compound, space group, system, method, remark, result, measured
Cr2CoV6O18 (chromium cobalt vanadium oxide), P-1, -, PBE+U, -, largest spin moment on one atom 2.920 μB, -
Y3PbVO8 (yttrium lead vanadium oxide), Cmcm, -, r²SCAN, -, largest spin moment on one atom 0.000 μB, -
EuAl4, I4/mmm, -, GGA-PBE, -, largest spin moment on one atom 6.542 μB, -
Sr2LaRuO6 (strontium lanthanum ruthenium oxide), R-3, -, PW91, not the ground state, largest spin moment on one atom 1.982 μB, -
Mn2SeTe, P-6m2, biaxially strained by -0.5% in the (11-20) plane, GGA-PBE, -, "largest spin moment on one atom 3.876 μB; energy relative to the unstrained cell 0.460 meV/atom; mean in-plane stress, positive in tension -0.486 GPa", -
AgFeZr2F11 (silver iron zirconium fluoride), C2/m, -, r²SCAN, -, largest spin moment on one atom 3.740 μB, -
intermetallic Sr3Fe4Pb4, Immm, -, GGA-PBE, -, largest spin moment on one atom 2.770 μB, -
NiI2 (nickel iodide), C2/m, -, GGA-PBE, -, largest spin moment on one atom 1.272 μB, "ordered moment = 1.6 μB (for Ni, 4.2 K)"
Li8VO6 (lithium vanadium oxide), R-3, biaxially strained by -1% in the (0001) plane, GGA-PBE, -, "largest spin moment on one atom 0.965 μB; energy relative to the unstrained cell 1.418 meV/atom; mean in-plane stress, positive in tension -2.341 GPa", -
Ag6CrO5 (silver chromium oxide), Cmcm, -, r²SCAN, -, largest spin moment on one atom 2.080 μB, -
Sr5Cr5O14 (strontium chromium oxide), P-3m1, -, r²SCAN, -, largest spin moment on one atom 2.720 μB, -
NaCrSe2, R-3m, -, GGA-PBEsol, -, largest spin moment on one atom 2.793 μB, "ordered moment = 2.36 μB (for Cr, powder neutron diffraction)"
HgCoAlO4 (mercury cobalt aluminum oxide), Imma, -, PBE+U, -, largest spin moment on one atom 0.000 μB, -
ilmenite NiTiO3, R-3, +1.2% uniaxial strain along [1-100], PBE+U, -, largest spin moment on one atom 1.745 μB, "unstrained NiTiO3 (ilmenite, R-3): ordered moment = 2.25 μB (for Ni)"
CdMnSeTe, Cm, -0.75% strain applied along the [100] axis, r²SCAN, -, largest spin moment on one atom 4.163 μB, -
MgCo3Cr8O16 (magnesium cobalt chromium oxide), P-4m2, -, PBE+U, -, largest spin moment on one atom 2.950 μB, -